Simulation summary

Crystal; Symmetry; System; Theory; Remark; Result; lab value
CdZnSi2P4; I-4; -; HSE06 hybrid DFT; -; computed smallest direct gap 2.151 eV; -
In2GaAlAs3P; Cm; +1% biaxial strain in the (001) plane; rev-vdW-DF2; -; computed smallest direct gap 0.325 eV; -
GaAl4P5; No. 82; +0.8% (001) biaxial strain; DD-RSH-CAM; -; computed smallest direct gap 2.931 eV; -
MgAsPN4; No. 9; -; EV93; -; computed smallest direct gap 3.224 eV; -
CsAuZnSe2; No. 67; -; GGA-PBEsol; -; computed smallest direct gap 1.736 eV; -
NaGeAs; No. 156; -; SCAN+rVV10; -; computed smallest direct gap 0.982 eV; -
ZnSiO3; No. 38; -; DD-r2SCANH; -; computed smallest direct gap 7.090 eV; -
InGa2AlAs4; No. 160; -; rev-vdW-DF2; doubtful: the gap is so narrow that the bands may be crossed or inverted; computed smallest direct gap 0.133 eV; -
Rb2SrCd2S4; C2/m; -2% biaxial strain in the (001) plane; TM; -; computed smallest direct gap 1.913 eV; -
LiAlI4; I-4; -1.5% biaxial strain in the (100) plane, other dimensions held; WC; -; computed smallest direct gap 3.656 eV; -
InAl3PSb3; R3m; -3% uniaxial strain along [11-20]; HSE06 hybrid DFT; -; "computed smallest direct gap 0.887 eV; energy relative to the unstrained cell 7.391 meV/atom; uniaxial stress, positive in tension -2.812 GPa"; -
fergusonite LuNbO4; C2/c; +2.4% uniaxial strain along [100], other dimensions held; SCAN+rVV10; -; computed smallest direct gap 4.120 eV; -
GeBi2Te4; No. 166; ε = -1.5% along [0001], all other strain components zero; DD-PBE0+SOC; doubtful: the gap is so narrow that the bands may be crossed or inverted; computed smallest direct gap 0.114 eV; unstrained GeBi2Te4 (R-3m): band gap 0.23 eV
wurtzite ZnSe; P63mc; -1% biaxial strain in the (11-20) plane; DD-RSH-CAM; -; computed smallest direct gap 2.944 eV; unstrained ZnSe (wurtzite, P63mc): band gap 2.83 eV
CsGaSe2; No. 15; -; evGW@r2SCAN; -; computed smallest direct gap 4.755 eV; -
Ga2Al3As5; R3m; on the lattice of Ga2Al3P5; TPSS; -; computed smallest direct gap 1.812 eV; -
orthorhombic LaGaO3; No. 62; -0.75% (001) biaxial strain; optB88-vdW; -; computed smallest direct gap 3.672 eV; unstrained LaGaO3 (Pnma): band gap 4.4 eV
ZrPt2S2Se4; C2/m; -; rVV10; -; computed smallest direct gap 0.800 eV; -
rutile SnO2; -; -; B3PW91; -; computed smallest direct gap 3.004 eV; band gap 3.7 eV (n-type)
Sn2GeSi5; No. 156; +1.6% (0001) biaxial strain; HISS+SOC; doubtful; computed smallest direct gap 0.259 eV; -
Ag3TiF7; R3m; +2% uniaxial strain along [11-20]; optB88-vdW; -; computed smallest direct gap 1.663 eV; -
MgBr2; P63mc; -; r2SCANh; -; computed smallest direct gap 5.857 eV; MgBr2 (P-3m1): band gap 8.2 eV
Cu2ZnSiS4; Pmn21; -; HSE06 hybrid DFT; -; computed smallest direct gap 2.684 eV; smallest direct gap 3.39 eV (wurtz-stannite, single crystal, E perpendicular to c, extrapolated to 0 K, piezoreflectance)
BaY2O4; No. 227; -; GGA-PBEsol; -; computed smallest direct gap 3.712 eV; -